Simulation summary

In experiments on AgI (wurtzite, P63mc), the band gap is 2.8 eV (300 K). AgI (silver monoiodide) (Fm3̄m) was studied in HSE06, where its theoretical smallest valence-to-conduction band separation at the same k-point equals 3.51 eV.

Within r²SCAN, Sr3MoO6 (R-3) is found to have a theoretical smallest valence-to-conduction band separation at the same k-point of 2.89 eV.

Within r²SCAN, CaTeO3 (P41) is found to have a theoretical density of 4.54 g/cm³ and an E_coh of 4.62 eV/atom.

When Li2MnSiO4 (Pmn21) is measured, the volume is 10.52 Å³/atom (295 K, diffraction). βII-dilithium manganese silicate was studied in PBE, where its mean atomic volume equals 10.8 Å³/atom.

Within PBE, LiYbH3 (Pm-3m) is found to have a formation enthalpy of -0.46 eV/atom.

Within r2SCAN+rVV10, CaHgSn (R3m) is found to have a theoretical density of 7.51 g/cm³, a formation energy ΔEcp relative to the most competing phases of 23 meV per atom, an E_coh of 2.75 eV/atom and a DOS at the Fermi level of 0.14 per eV per atom.

Within r2SCAN+rVV10, Br₄CrRb₂ (P4/mmm) is found to have a formation enthalpy of -1.55 eV/atom.

GdOBr (gadolinium oxide bromide) (P4/nmm) was studied in r2SCAN+rVV10, where its mean atomic volume equals 20.3 Å³/atom.

BPdPrPt (P3₂12) was studied in PBE, where its bulk modulus B0 equals 126 GPa.

CuO₆RaSi₂ (P4/mmm) was studied in r2SCAN+rVV10, where its formation enthalpy equals -2.70 eV/atom.

IIrTe (F4̄3m) (gap: HSE06, wavelength: 589, thickness: 500) was studied in HSE06 (with PBE's spin-orbit coupling added), where its theoretical difference between the minimum direct and fundamental band gaps including spin–orbit coupling equals 0.00 eV.

Experimentally, CdTe2 (Pa-3) has a band gap of 1.08 eV (film, indirect gap). CdTe₂ (Pa3̄) was studied in r2SCAN+rVV10, where its theoretical VBM–CBM gap equals 0.72 eV.